Calculated properties

Compound & Symmetry & Functional & Result & lab value \\
\hline
NaYF4 & P4/mmm & PET-MAD-S 1.6 (machine-learned potential) & energy of formation -4.02 eV per atom & NaYF4 (alloy, P-6): formation enthalpy -2311 kJ/mol (298 K, oxide melt solution calorimetry) \\
BaHfAs2 & R-3m, #166 & HSE06 hybrid DFT & elastic constant C33 135.7 GPa; elastic constant C44 56.19 GPa; Poisson's ratio (Hill average) 0.239; longitudinal speed of sound in a polycrystal 4.169 km/s; transverse speed of sound in a polycrystal 2.441 km/s; elastic Debye temperature 270.0 K & - \\